DFT results

PET-OMat-S (machine-learned potential) run on Fe4Co2PtNi [C2/m], -1% biaxial strain in the (001) plane finished: average volume per atom = 11.8 A^3/atom
GGA-PBE run on Li2NiCo3O8 [R3m] finished: N(E) within ~0.4 eV of EF = 0.573 states/eV per atom, spin polarisation of the electronic states near the Fermi level = 19.31 %, largest local magnetic moment (spin contribution) = 1.507 μB
r²SCAN run on monoclinic YLuTaNbO8 [P2] finished: density = 7.630 g cm⁻³, avg. NN distance rNN = 1.971 Å, a-axis lattice constant = 5.090 Å, b = 5.420 Å, unit cell dimension c = 5.281 Å, conventional unit-cell parameter β = 96.01 deg
GFN1-xTB (tight binding) run on hexagonal Ga3PAs2 [P63mc] finished: average volume per atom = 23.5 A^3/atom
r²SCAN run on monoclinic Al4AsN3 [Cm] finished: formation energy per atom = -1.02 eV/atom
LDA run on wurtzite boron nitride, ε_[1-100] = +1%, uniaxial finished: wavenumber of the lowest-lying optical phonon at the Brillouin zone centre (negative if imaginary) = 473.5 cm^-1, ε∞ (isotropic average) = 4.578; vs experimental value: unstrained BN (phase not stated): electronic permittivity 4.5 (optical dielectric constant)
r²SCAN run on orthorhombic GeSi2O6 [C222], ε_[100] = -0.5%, uniaxial finished: average volume per atom = 14.5 A^3/atom
LDA (VWN) run on orthorhombic HfTi3O8 [Immm] finished: calculated minimum direct energy gap = 2.026 eV
LDA run on orthorhombic Cs2Pt3S2Se2 [Fmm2], ε_[100] = +1.5%, uniaxial finished: hole conductivity effective mass (directional harmonic mean) = 1.091 m0
PET-OMat-S (machine-learned potential) run on orthorhombic TaWNb2P4 [Amm2] finished: average volume per atom = 15.7 A^3/atom
GGA-PBE run on HfNbTi2O8 [Cmm2] finished: N(E) within ~0.4 eV of EF = 0.341 states/eV per atom, spin polarisation of the electronic states near the Fermi level = 42.75 %, largest local magnetic moment (spin contribution) = 0.268 μB
LDA run on orthorhombic Cs3TaNb2O9 [Cmmm] finished: calculated minimum direct energy gap = 1.351 eV
WC run on Ti2CN [R-3m], +6.75% shear strain between [0001] and [11-20] finished: calculated band gap = 0.00 eV
GFN1-xTB (tight binding) run on trigonal Ga2AlPAs2 [P3m1], +0.5% biaxial strain parallel to (0001) finished: average volume per atom = 22.9 A^3/atom
revTPSS run on FeCoMnNi [Pmmm], +2% uniaxial strain along [100] finished: N(E) within ~0.2 eV of EF = 1.260 states/eV per atom, average electron speed at the Fermi level = 2.715 10⁵ m/s, spin polarisation of the electronic states near the Fermi level = 29.60 %, largest local magnetic moment (spin contribution) = 1.879 μB
GGA-PBE run on monoclinic CoIr2PdSi4 [Pm], under 12 GPa finished: average volume per atom = 13.2 A^3/atom
GFN1-xTB (tight binding) run on Ti3Se5S, 2D form, +1.5% in-plane biaxial strain finished: strain-induced change in total energy = 2.052 meV atom⁻¹, mean normal membrane stress (tension positive) = 0.621 N/m
SevenNet-l3i5 (machine-learned potential) run on trigonal Co2Ni2SiGe [P3m1] finished: stiffness matrix element C44 = 36.83 GPa
r2SCAN+rVV10 run on orthorhombic Al3B5N8 [Pmm2] finished: calculated band gap = 3.25 eV
GGA-PBEsol run on monoclinic TaVNb2O10 [Cm] finished: hole conductivity effective mass (directional harmonic mean) = 2.990 m0
PBE+D3(BJ) run on monoclinic W2MoS5Se [Cm], ε_[010] = -2%, uniaxial finished: average volume per atom = 17.6 A^3/atom
mBJ run on rhombohedral LaSbSc2O6 [R32], under 16 GPa finished: hole conductivity effective mass (directional harmonic mean) = 1.093 m0
Vashishta (force field) run on α-quartz silica [P3221], ε_[0001] = -2%, uniaxial finished: strain-induced change in total energy = 1.082 meV atom⁻¹, uniaxial stress σ (positive in tension) = -1.383 GPa
rigid-ion Morse (force field) run on orthorhombic Mg3Zr2O7 [Cmc21] (remark: without LO-TO splitting) finished: ω_max(Γ) = 867 cm^-1
r²SCAN run on monoclinic HfZrSe2Te2 [Pm], ε_[010] = +2%, uniaxial finished: calculated band gap = 0.00 eV
GGA-PBEsol run on hexagonal InGaO3 [P63/mmc], at 1.5 GPa finished: a-axis lattice constant = 3.320 Å, unit cell dimension c = 12.03 Å, density = 6.724 g cm⁻³, avg. NN distance rNN = 1.987 Å, shortest Ga–neighbor distance in the first coordination shell = 1.917 Å, longest center-to-vertex distance in the Ga coordination polyhedron = 1.957 Å; vs experimental value: InGaO3 (P63/mmc) at ambient pressure: a = 3.31, c = 12.039 Å (diffraction)
r²SCAN run on tetragonal AlNbRu6 [P4/mmm], +3.6% biaxial strain parallel to (001), zero out-of-plane strain finished: avg. NN distance rNN = 2.739 Å, shortest Nb–neighbor distance in the first coordination shell = 2.795 Å, longest center-to-vertex distance in the Nb coordination polyhedron = 2.828 Å
r²SCAN run on FeCo3S8 [R-3] finished: net magnetic moment μ = 0.24 μ_B/atom
GFN1-xTB (tight binding) run on gallium arsenide, uniaxial [111] strain of -4.5%, laterally clamped (remark: without LO-TO splitting) finished: ω_max(Γ) = 242 cm^-1; vs experimental value: unstrained GaAs (F-43m): highest zone-centre phonon 268.2 cm⁻¹ (far-infrared ellipsometry)
Stillinger-Weber (force field) run on tungsten ditelluride, 2D form, uniaxially strained in-plane by +1.6%, normal to a shortest lattice vector, remaining dimensions unchanged finished: wavenumber of the lowest-lying optical phonon at the Brillouin zone centre (negative if imaginary) = 111.2 cm^-1
revPBE run on rhombohedral lanthanum ferrite finished: net magnetic moment μ = 0.00 μ_B/atom; vs experimental value: LaFeO3 (orthorhombic perovskite, Pnma): saturation moment per atom 0.0088 μB (single crystal, in a saturating field, weak ferromagnetic moment of canted antiferromagnet)
vdW-DF-cx run on cubic TiCo [Pm-3m], +1.5% biaxial strain parallel to (001) (remark: doubtful) finished: net magnetic moment μ = 0.00 μ_B/atom